According to GGA-PBEsol, SrZrNi10 in P6/mmm has a net magnetic moment μ of 0.3 μ_B/atom.

At the LDA level, manganese bismuth in P6_3/mmc ((11-20)-plane biaxial strain: -1.5%) shows a net magnetic moment μ of 1.5 μ_B/atom. In experiments on MnBi (P63/mmc), the net moment is 2.05 μB/atom (at 5 K, by magnetometry, on a single crystal).

According to LDA, CaCoNiAs2 in I-4m2 ((110)-plane biaxial strain: -2%) has an average DOS within approximately ±0.2 eV of the Fermi level of 0.838 states/eV per atom, a spin polarization near the Fermi level of -14.25 % and a largest on-site spin moment of 0.290 Bohr magnetons.

According to GGA-PBE, ZrMo5N6 in C2/m (in the unit cell of ZrTi5N6) has an average DOS within approximately ±0.4 eV of the Fermi level of 0.540 states/eV per atom.

According to GGA-PBE, a free-standing 2D crystal of ordered Cd0.5Zn0.5Br2 has a calculated min. direct gap of 3.296 eV.

According to r²SCAN+D3(BJ), H2SO3 in P1 (remark: doubtful) has a hole eff. mass (directional harmonic avg.) of 6.487 m0.

At the GGA-PBEsol level, cubic lanthanum aluminate (uniaxially strained by -4.5% along [111]) shows a frequency of the lowest Γ-point optical mode (negative values denote imaginary frequencies) of 142.6 cm^-1.

According to GGA-PBEsol, Si3GeN4SeO in P1 ((100)-plane biaxial strain: -0.75%) has a strain energy of 1.509 meV per atom and a ⟨σ∥⟩ (tension positive) of -2.408 GPa.

According to MACE-MPA-0+D3(BJ) (machine-learned potential), ScHO2 in P6_3/mmc has an E_f of -2.8 eV per atom. In the lab, ScHO2 (orthorhombic) shows a formation enthalpy of -1093.3 kJ/mol (298 K).

According to GGA-PBEsol, ordered AlP0.8As0.2 in Imm2 has a frequency of the lowest Γ-point optical mode (negative values denote imaginary frequencies) of 86.68 cm^-1.

At the GGA-PBE level, a sheet of W2SSe3 (+0.5% biaxial strain in its plane) shows a strain energy of 0.623 meV per atom and a mean in-plane stress (σxx + σyy)/2 (negative in compression) of 0.738 N/m.

According to GGA-PBE, ordered Ta1.5Nb0.5S5 in P4mm has an average DOS within approximately ±0.4 eV of the Fermi level of 0.443 states/eV per atom.

At the PW91 level, BiP3Se2Te4 in Imm2 (at 4 GPa) shows an average DOS within approximately ±0.2 eV of the Fermi level of 0.531 states/eV per atom.

At the GGA-PBEsol level, Mo in Im-3m shows a cell volume per atom of 15 Å³ per atom. Experiment gives it a volume of 15.57 Å³/atom (diffraction).

According to GGA-PBE, iron palladium in P6_3/mmc (+2% equibiaxial strain in (0001), other strain components zero) has a net magnetic moment μ of 1.6 μ_B/atom. In the lab, unstrained Fe0.5Pd0.5 (alloy, Fm-3m) shows a saturation moment per atom of 1.604 μB.

At the AM05 level, CuZn4O5 in I-4m2 (remark: doubtful) shows a cell volume per atom of 12 Å³ per atom.